DFT results

| crystal | space group | case | experimental value | method | remark | result |
|---|---|---|---|---|---|---|
| orthorhombic NbMoCu$_2$Al$_4$ | C222 | - | - | HSE | doubtful: it includes the strain energy of another functional's geometry | formation enthalpy -0.18 eV/atom |
| hexagonal Mg$_3$Y$_3$PtCoAl | P-6 | - | - | WC | doubtful: it includes the strain energy of another functional's geometry | formation enthalpy -0.42 eV/atom |
| rhombohedral Cd$_4$BeS$_5$ | R3m | - | - | PET-MAD-S 1.6 (machine-learned potential) | - | K$_0$ 62 GPa |
| triclinic BaSrCaPbSe$_4$ | P-1 | ordered, space group P2/m | - | HSE | - | unit cell dimension a 7.669 Å; lattice parameter b 4.432 Å; unit-cell parameter c 7.694 Å; density ρ 5.306 g/cm³; mean distance to the closest neighbouring atom 3.106 Å |
| tetragonal MnFe$_2$Al | I4/mmm | - | - | optB86b-vdW | doubtful: the gap is so narrow that the bands may be crossed or inverted | computed energy gap 0.03 eV |
| hexagonal Ba$_3$Sb$_2$P | P-62m | - | - | GGA-PBEsol | doubtful: the gap is so narrow that the bands may be inverted | hole effective mass (harmonic mean over directions) 0.552 m_e |
| tetragonal Ni$_2$Cu$_2$Al$_3$ | I4mm | biaxially strained by -1.2% in the (001) plane | - | GGA-PBEsol | - | computed energy gap 0.00 eV |
| M-Nb$_2$O$_5$ | - | [110] axis strained by +2%, remaining dimensions unchanged | unstrained Nb2O5 (phase not stated): electron mass = 3 m_e (density-of-states) | r2SCAN+SOC | - | electron effective mass 0.59 m_e |
| orthorhombic GaTaO$_4$ | Cmmm | - | - | GGA-PBEsol | - | formation enthalpy -2.47 eV/atom |
| orthorhombic Cs$_2$Na$_2$ZrSe$_4$ | C222 | - | - | SevenNet-0+D3(BJ) (machine-learned potential) | without LO-TO splitting | highest-frequency Γ mode without LO–TO splitting 269 cm⁻¹ |
| K2In2S3Te | C2 | +2% biaxial strain in the (010) plane | - | r²SCAN | - | computed energy gap 2.25 eV |
| tetragonal Ti$_4$RuFe$_3$ | I4/mmm | biaxially strained by -2.25% in the (001) plane | - | r²SCAN | - | near-Fermi-level density of states (DOS, window half-width ≈ 0.4 eV) 0.331 states/eV per atom; strain energy E$_s$ 21.34 meV/atom; ⟨σ$_∥$⟩ (tension positive) -11.23 GPa |
| cubic NbCu$_3$ | Pm-3m | - | - | r²SCAN | doubtful | K$_0$ 151 GPa |
| rhombohedral Ta$_3$FeCo$_7$Sn | R3m | under an applied pressure of 3 GPa | - | GGA-PBEsol | - | near-Fermi-level density of states (DOS, window half-width ≈ 0.4 eV) 1.248 states/eV per atom; spin polarization P close to the Fermi level -21.32 %; max. atomic spin moment m$_s$ 1.548 Bohr magnetons |
| monoclinic ordered Sn$_{0.375}$Ge$_{0.625}$Se | Cm | Cm site ordering, fraction of unlike pairs = 25% | - | r2SCAN+rVV10 | - | volume per atom 25.1 Å3/atom |
| tetragonal Sc$_4$TiCd$_5$ | P4/mmm | biaxially strained by -1% in the (110) plane | - | HSE | - | near-Fermi-level density of states (DOS, window half-width ≈ 0.2 eV) 0.525 states/eV per atom; spin polarization P close to the Fermi level -3.51 %; max. atomic spin moment m$_s$ 1.164 Bohr magnetons |
| trigonal RhAgPtAl$_5$ | P3m1 | - | - | SCAN | - | near-Fermi-level density of states (DOS, window half-width ≈ 0.2 eV) 0.195 states/eV per atom |
| trigonal ordered GaTe$_{0.5}$Se$_{0.5}$ | P3m1 | P3m1 site ordering, fraction of unlike pairs = 33% | GaTe0.5Se0.5 (alloy, monoclinic, C2/m): band gap = 1.8 eV (nanostructure, photoluminescence) | GW (G0W0@r2SCAN) | - | computed energy gap 1.28 eV |
| hexagonal V$_4$AuAlB$_2$ | P-6m2 | - | - | DFT-LDA | - | formation enthalpy -0.29 eV/atom |
| Hg4SnTe4Se | Cm | - | - | HSEsol | - | computed energy gap 0.75 eV |
| monoclinic PbZn$_4$Se$_2$Te$_3$ | C2/m | under an applied pressure of 1.5 GPa | - | SevenNet-l3i5 (machine-learned potential) | - | volume per atom 24.5 Å3/atom |
| tetragonal VAl$_2$ | I4/mmm | - | - | PET-OMat-S (machine-learned potential) | not the ground state | single-crystal elastic constant C11 89.28 GPa; single-crystal elastic constant C12 154.7 GPa; single-crystal elastic constant C13 101.6 GPa; single-crystal elastic constant C33 151.0 GPa; single-crystal elastic constant C44 108.5 GPa |
| rhombohedral Co$_5$Pd$_3$ | R3m | under an applied pressure of 5 GPa | - | r²SCAN | - | total magnetic moment per atom 1.32 μB/atom |
| BaAg2As2 | I4/mmm | at 4 GPa | - | TM | - | near-Fermi-level density of states (DOS, window half-width ≈ 0.2 eV) 0.394 states/eV per atom |
| triclinic Li$_3$Cu$_3$P$_2$S$_8$ | P1 | - | - | PBEsol+D3 | doubtful | hole effective mass (harmonic mean over directions) 0.873 m_e |
| orthorhombic AlPO$_4$ | Cmcm | - | AlPO4 (phase not stated): optical gap = 8.1 eV | HSE | - | computed energy gap 7.32 eV |
| C18H14N2S4 | P21/c | +1% biaxial strain in the (100) plane, other dimensions held | - | r2SCAN+D4 | - | strain energy E$_s$ 0.169 meV/atom; ⟨σ$_∥$⟩ (tension positive) 0.242 GPa |
| trigonal IrPt$_4$Ag$_3$ | P3m1 | under biaxial strain of +1.5% in the (0001) plane, other dimensions fixed | - | r²SCAN | doubtful | total magnetic moment per atom 0.26 μB/atom |
| MoRu5CoAl5 | I-4m2 | - | - | r²SCAN | - | density ρ 8.309 g/cm³; mean distance to the closest neighbouring atom 2.566 Å; unit cell dimension a 4.213 Å; unit-cell parameter c 17.91 Å; ⟨d⟩ from the Mo site to its 8 NNs 2.602 Å |
| monoclinic HfPtO$_4$ | C2/m | - | - | rev-vdW-DF2 | - | lowest optical phonon frequency at Γ (imaginary shown as negative) 60.94 cm⁻¹ |
| RhPtNiGa | F-43m | +2.25% biaxial strain in the (110) plane, other dimensions held | - | r²SCAN | - | near-Fermi-level density of states (DOS, window half-width ≈ 0.2 eV) 0.799 states/eV per atom; mean magnitude of the group velocity on the Fermi surface 2.194 10⁵ m/s; spin polarization P close to the Fermi level -77.52 %; max. atomic spin moment m$_s$ 1.001 Bohr magnetons; M$_{orb}$ for the most magnetic atomic species 0.061 Bohr magnetons; strain energy E$_s$ 13.12 meV/atom |
| orthorhombic Ca$_2$Pd$_2$Zn | Immm | - | - | r2SCAN+D3(BJ) | - | formation enthalpy -0.70 eV/atom |